Calculated properties

Mn2TiO6 (P4_2/mnm, No. 136)
functional: r²SCAN
bulk modulus B: 246 GPa

Y4SiS3 (I4/mmm, No. 139)
functional: r²SCAN
calculated density: 4.49 g/cc
energy relative to the most stable decomposition products: -9 meV atom⁻¹
DOS(E_F): 0.31 per eV per atom

NaNbO3 (Pc, No. 7)
functional: r²SCAN
calculated lowest direct bandgap: 3.15 eV
measured: NaNbO3 (Pbcm): smallest direct gap 4.45 eV (295 K, spectroscopic ellipsometry)

LaBiO3 (R-3, No. 148)
functional: HSE
calculated band gap: 4.37 eV

Fe2TaW3O12 (P-1, No. 2)
functional: r²SCAN
bulk modulus B: 195 GPa

YHf (P4/nmm, No. 129)
functional: r2SCAN+D4
calculated density: 8.22 g/cc
energy relative to the most stable decomposition products: 154 meV atom⁻¹
DOS(E_F): 1.43 per eV per atom

MgSi10N14 (P2_1/m, No. 11), temperature: 300
functional: Boltzmann equation in r2SCAN
lowest directional κ_L at 300 K (r2SCAN): 24.54 W/(m K)
average frequency-normalised phonon broadening at 300 K at the r2SCAN level: 0.3 %
coherence fraction κ_C/(κ_P + κ_C) at 300 K from r2SCAN BTE calculations: 1.04 %

Ti3Nb2C3N2 (R-3m, No. 166)
functional: anisotropic Eliashberg theory in PBEsol
anisotropic Eliashberg T_c: 7.0 K

CaPb4Se5 (P4/nmm, No. 129)
functional: perturbation theory (r2SCAN)
optical dielectric constant (AMSET input): 13.9

Ag5Mn4Ga5CrTe15 (Cm, No. 8), temperature: 300
functional: r²SCAN
remark: without scattering by electrons or spins
maximum directional lattice thermal conductivity at 300 K from the Boltzmann transport equation with r2SCAN: 1.30 W/(m K)
isotopically pure average lattice thermal conductivity at 300 K (r2SCAN, BTE): 1.27 W/(m K)
aa component of the lattice thermal conductivity tensor at 300 K (BTE with r2SCAN force constants): 1.29 W/(m K)
r2SCAN lattice thermal conductivity κ_L in the b direction at 300 K from the phonon Boltzmann equation: 1.22 W/(m K)
κ_L along c at 300 K (r2SCAN-BTE): 1.27 W/(m K)

BiSbSe3S (Cm, No. 8), temperature: 600, bands: hse06, carriers: electrons, doping: 19
functional: AMSET without the carriers' screening of phonons (r2SCAN's bands fitted to HSE06's, with spin-orbit coupling)
μ_e (AMSET, 600 K): 16 cm² V⁻¹ s⁻¹
AMSET-calculated n-type mobility at 600 K along the axis with the second-highest mobility: 12 cm² V⁻¹ s⁻¹
fraction of electron scattering due to polar phonons in the pure crystal at 600 K: 93 %
polar optical phonon scattering rate of electrons in the pure crystal at 600 K: 176.5 per ps
electron drift mobility μ computed using AMSET at a carrier density of 10¹⁹ cm⁻³ and 600 K: 15 cm² V⁻¹ s⁻¹
electrical conductivity at an electron concentration of 10¹⁹ cm⁻³ and 600 K (AMSET): 24 S/cm

AgBe6AuAl2O10 (R-3m, No. 166), temperature: 300
functional: Boltzmann equation in PET-MAD, on a structure that the potential relaxed and DFT didn't
MLIP-BTE ⟨κ_lat⟩ at 300 K: 55.55 W/(m K)
isotopically pure mean κ_L at 300 K (MLIP, BTE): 56.61 W/(m K)
average fractional linewidth Γ/ω at T = 300 K from the phonon BTE with an ML potential: 0.50 %
off-diagonal fraction κ_OD/κ_L at 300 K (phonon Boltzmann transport, MLFF): 1.00 %
four-phonon scattering fraction for heat-carrying phonons at 300 K (BTE, MLIP): 3.0 %
phonon mean free path at which the normalized cumulative κ_L reaches 0.5 (BTE with an MLFF, T = 300 K): 38.7 nm

CaMnNCl (Pmmn, No. 59)
functional: r²SCAN
calculated band gap: 1.04 eV

CuCdPt2O6 (Cmmm, No. 65), temperature: 300
functional: HSE
four-phonon scattering fraction for heat-carrying phonons at 300 K (BTE, HSE06): 6.7 %
phonon mean free path at 50% cumulative lattice thermal conductivity at 300 K (BTE, HSE06): 122.5 nm

AgScSe2 (P-3m1), temperature: 300, carriers: holes, doping: 19
functional: AMSET, without screening, in r2SCAN
hole mobility at 300 K (AMSET): 69 cm² V⁻¹ s⁻¹
AMSET-predicted Seebeck coefficient α at n_h = 10¹⁹ cm⁻³ and T = 300 K: 239 uV/K
AMSET power factor S²σ at optimal hole doping at 300 K: 7.4 μW/(cm K²)

HfBi (P2_13, No. 198)
functional: phonons alone in r2SCAN, at 300 K
electron λ_mfp (300 K, r2SCAN): 7.6 nm

Cs3Hf3Ge3SbO16 (R3m, No. 160), (10-11) facet
functional: r²SCAN
remark: may be polar
surface energy per unit area: 0.86 J/m²

CsCdAlP2 (Cccm, No. 66)
functional: r2SCANh
volume: 29.0 A^3/atom

1T-TaS2 (P-3m1), (0001) surface
functional: r2SCAN+rVV10
vacuum work function: 5.20 eV
measured: TaS2 (P-3m1): work function 5.2 eV

Nb2ON2F (Cmmm, No. 65)
functional: r²SCAN
calculated density: 5.80 g/cc
energy relative to the most stable decomposition products: 16 meV atom⁻¹
cohesive energy of the solid: 6.39 eV/atom
DOS(E_F): 0.16 per eV per atom

Hf3N4H (P4mm, No. 99)
functional: r²SCAN
minimum plasma energy over polarizations: 5.07 eV
middle principal plasma frequency normalised by the highest: 1
solar-weighted absorptance of a planar surface: 50 %
daylight transmittance at a film thickness of 10 nm: 86 %
plasmonic figure of merit −ε′/ε″ at 633 nm: 0.00
reflectance at 633 nm: 7 %

Ga8Te7Se5 (Pm, No. 6), (10-1) facet
functional: r2SCAN+rVV10
remark: may be polar
surface energy per unit area: 0.49 J/m²

CaTa3ON5 (Iba2, No. 45)
functional: HSE
volume: 12.3 A^3/atom

Te4S (C2, No. 5), temperature: 300
functional: r2SCAN+rVV10
κ_L along c at 300 K (r2SCAN-BTE): 0.68 W/(m K)